{"formula": "ZrSe2", "sg": "P63/mmc", "case": "sheet, 1 layer", "xc": "PBE+D3(BJ)", "cleavage energy [J m-2]": 0.4}
{"formula": "orthorhombic PdSeS(100)", "sg": "Pca21", "case": "8.8 Å slab", "xc": "DFT-PBEsol", "surface formation energy [J m-2]": 0.6}
{"formula": "HgZnTe2", "sg": "R3m", "case": "(11-20) surface, 8.9 Å film", "xc": "DFT-PBEsol", "mean NN distance [Å]": 2.640, "slab thickness d between the centres of the outermost atoms [Å]": 7.499, "shortest interatomic distance [Å]": 2.582}
{"formula": "monoclinic ordered In0.6Ga0.4Sb0.4As0.6", "sg": "Cm", "case": "neutral In antisite on the Ga site (next to 1 As and 3 Sb), pure-element reservoirs, 30-atom supercell", "xc": "DFT-PBE", "formation enthalpy [eV]": 0.2}
{"formula": "tetragonal ordered Si0.5Sn0.25Ge0.25", "sg": "P4/mmm", "xc": "PET-OMAD-S (machine-learned potential)", "incompressibility [GPa]": 79}
{"formula": "LiI", "sg": "P63mc", "case": "(10-10) surface, 11.9 Å film", "xc": "PET-MAD-S 1.6+D3(BJ) (machine-learned potential)", "surface formation energy [J m-2]": 0.2}
{"formula": "tetragonal Al2NP(100)", "sg": "P-4m2", "case": "12.4 Å slab", "xc": "PBEsol+D3", "remark": "doubtful: it includes the strain energy of another functional's geometry", "surface formation energy [J m-2]": 1.3}
{"formula": "alpha-SnSe", "sg": "Pnma", "xc": "PET-OMat-S (machine-learned potential)", "remark": "doubtful: it includes the strain energy of another functional's geometry", "enthalpy of formation [eV atom⁻¹]": -0.4, "experimental value": "formation enthalpy -88.7 kJ/mol"}
{"formula": "Ca3GeO", "sg": "Imma", "xc": "MACE-MPA-0 (machine-learned potential)", "volume [A^3/atom]": 22, "experimental value": "Ca3GeO (Pm-3m): volume 21.14 Å³/atom (diffraction)"}
{"formula": "1T-SnSe2", "case": "two-dimensional structure, 3-layer-thick film", "xc": "r2SCAN+rVV10", "CBM depth below vacuum [eV]": 5.3, "experimental value": "SnSe2 (P-3m1): electron affinity 5.18 eV (n-type)"}
{"formula": "monoclinic TaPO", "sg": "P21/c", "xc": "DFT-r2SCAN", "remark": "doubtful: it includes the strain energy of another functional's geometry", "enthalpy of formation [eV atom⁻¹]": -1.5}
{"formula": "tetragonal ordered Hf0.25Zr0.75O2", "sg": "I-42m", "case": "neutral Hf antisite on the Zr site (site 2 of 2), 24-atom supercell", "xc": "DFT-PBE", "calculated width of the largest electronic gap close to EF [eV]": 4.250, "calculated gap between the highest occupied and lowest unoccupied levels [eV]": 4.250}
{"formula": "O3-NaTiO2", "sg": "R-3m", "case": "Co substitutional on Ti, substitution level 1/7", "xc": "LAK", "remark": "doubtful", "electron spin polarization in an energy window around EF [%]": 86.69, "net magnetic moment of the simulation cell (spin only) [Bohr magnetons]": 6, "largest local magnetic moment (spin contribution) [Bohr magnetons]": 2.123}
{"formula": "B20 RhGe(001)", "sg": "P213", "case": "7.3 Å slab", "xc": "DFT-r2SCAN", "electronic density of states near the Fermi level (within about 0.2 eV) [states/eV per atom]": 0.561}
{"formula": "In5GaSb2As4", "sg": "Pm", "xc": "PBE+D3", "remark": "doubtful: it includes the strain energy of another functional's geometry", "enthalpy of formation [eV atom⁻¹]": -0.2}
{"formula": "rhombohedral CdSnPSb(11-20)", "sg": "R3m", "case": "4.4 Å slab", "xc": "DFT-PBE", "mean NN distance [Å]": 2.558, "slab thickness d between the centres of the outermost atoms [Å]": 2.739, "shortest interatomic distance [Å]": 2.457}